When monoclinic CuGaSeTe [Cm] is calculated with DFT (PBEsol), the volume per atom is 20.5 Å3/atom.
We ran DFT-LDA on Bi3Sb3Se4S2 [P3m1] and found that its density of states within about 0.4 eV of the Fermi energy is 0.155 states/eV per atom.
We ran MACE-MPA-0+D3(BJ) (machine-learned potential) on coloradoite (HgTe) (+2.4% uniaxial strain along [001]) and found that its volume per atom is 35.5 Å3/atom. Measurements on unstrained HgTe (F-43m) find a volume of 33.70 Å³/atom (diffraction).
When hexagonal Y2CrMnO6 [P-6m2] is calculated with DFT (PBEsol), the net spin moment is 0.70 Bohr magnetons per atom.